## CsCl-type RhY
r2SCAN+rVV10 results
ΔH<sub>f</sub>: -0.9 eV atom⁻¹
experiment: formation enthalpy -152 kJ/mol

## Chevrel-phase Mo<sub>6</sub>YSe<sub>8</sub>
r2SCAN results
density ρ: 6.97 g/cm³
E<sub>compound</sub> − E<sub>competing</sub> phases: 13 meV/atom
cohesive energy E<sub>c</sub>: 4.71 eV atom⁻¹
DOS at E<sub>F</sub>: 0.50 per eV per atom